Computed values

At the r²SCAN level, copper manganese arsenide in Pnma shows a calculated minimum vertical gap between the valence and conduction bands of 0.15 eV. At the r²SCAN level, Sr2Mg(BO3)2 in C2/m shows a calculated minimum vertical gap between the valence and conduction bands of 5.45 eV. In experiments on it, the optical gap is 7.21 eV (single crystal, UV cut-off edge in transmission). At the HSE level, Rb2PtH6 in Fm-3m shows a calculated minimum vertical gap between the valence and conduction bands of 5.08 eV. According to HSE, Cs2PtAs2 in Cmcm has a calculated minimum vertical gap between the valence and conduction bands of 1.78 eV. According to HSE, SrMg2Bi2 in P-3m1 has a calculated minimum vertical gap between the valence and conduction bands of 1.13 eV. According to HSE, CuGaCl4 in C2221 has a calculated minimum vertical gap between the valence and conduction bands of 3.77 eV. At the HSE level, CsK2BN2 in I4/mmm shows a calculated minimum vertical gap between the valence and conduction bands of 3.16 eV. At the HSE06+D3 level, Zn2ZrTiN4 in Pm shows a calculated minimum vertical gap between the valence and conduction bands of 2.78 eV and a crystallographic density Dx of 6.09 g/cm^3. At the HSE level, Mo3B2S9 in P-62m shows a calculated minimum vertical gap between the valence and conduction bands of 1.73 eV. According to HSE, Cd3O(OH)4 in R-3m has a calculated minimum vertical gap between the valence and conduction bands of 2.38 eV. At the HSE level, GaRhF6 in R-3 shows a calculated minimum vertical gap between the valence and conduction bands of 3.96 eV and a crystallographic density Dx of 4.91 g/cm^3. According to HSE, Ba3Te4I2 in C2/c has a calculated minimum vertical gap between the valence and conduction bands of 1.85 eV. At the HSE level, K2ThP2 in P-3m1 shows a calculated minimum vertical gap between the valence and conduction bands of 1.93 eV. According to HSE, anatase-type tin dioxide has a calculated minimum vertical gap between the valence and conduction bands of 3.86 eV. When SnO2 (rutile, P42/mnm) is measured, the band gap is 3.5 eV. At the HSE level, K2LiYF6 in Fm-3m shows a calculated minimum vertical gap between the valence and conduction bands of 9.10 eV. According to r2SCAN+rVV10, HgCd2Br6 in R-3m has a calculated minimum vertical gap between the valence and conduction bands of 2.50 eV.